Benchmark for cubic N2O4 (Im-3)

Volume
- calculated, r2SCAN+D3(BJ): 12.24 Å³/atom
- calculated, r2SCAN+D4: 12.66 Å³/atom
- calculated, SCAN+rVV10: 11.78 Å³/atom
- calculated, PBEsol+D3(BJ): 13.42 Å³/atom
- calculated, HSE06+D3(BJ): 13.19 Å³/atom
- calculated, r2SCAN+rVV10: 12.19 Å³/atom
- calculated, BEEF-vdW: 14.46 Å³/atom
- calculated, r2SCAN+U+rVV10: 12.19 Å³/atom
- calculated, PET-OMat-S+D3(BJ) (machine-learned potential): 13.93 Å³/atom
- calculated, LDA: 11.23 Å³/atom
- calculated, MACE-MPA-0+D3(BJ) (machine-learned potential): 14.49 Å³/atom
- calculated, rVV10: 12.83 Å³/atom
- calculated, rev-vdW-DF2: 12.85 Å³/atom
- calculated, r2SCAN+D3(BJ)-ATM: 12.75 Å³/atom
- experiment: 12.94 Å³/atom (100 K, diffraction)

Density
- calculated, r2SCAN+D4: 2.01 g/cm³
- calculated, r2SCAN+rVV10: 2.09 g/cm³
- calculated, r2SCAN+D3(BJ): 2.011 g/cm³
- calculated, r2SCAN+U+rVV10: 2.09 g/cm³
- experiment: 1.979 g/cm³ (solid, 78 K)

Lattice constant a
- calculated, r2SCAN+D3(BJ): 7.609 Å
- experiment: 7.77 Å (NO2 type (C26), cubic)
- experiment: 7.694 Å (single crystal, 20 K, single-crystal neutron diffraction)
- experiment: 7.753 Å (100 K, diffraction)
- experiment: 7.793 Å (single crystal, 140 K, single-crystal neutron diffraction)

Highest zone-center phonon (calculated without LO-TO splitting)
- calculated, HSE06+D3(BJ): 1867 cm⁻¹
- calculated, LDA: 1843 cm⁻¹
- calculated, r2SCAN+D3(BJ): 1799 cm⁻¹
- calculated, rev-vdW-DF2: 1785 cm⁻¹
- calculated, PET-OMat-S+D3(BJ) (machine-learned potential): 1788 cm⁻¹
- calculated, rVV10: 1683 cm⁻¹
- experiment: 1724 cm⁻¹ (Raman)